Crystal  Symmetry  Method  V/N [Å^3/atom]  measured
HfPd<sub>2</sub>Cu  No. 123  DFT (r2SCAN)  15.4  -
GaBNP  Pmc21  PET-OMAD-S (machine-learned potential)  11.7  -
CsOsF6  R-3  vdW-DF-cx  18.2  -
Zr2Co  I4/mcm  BEEF-vdW  18.5  volume = 18.62 Å³/atom (diffraction)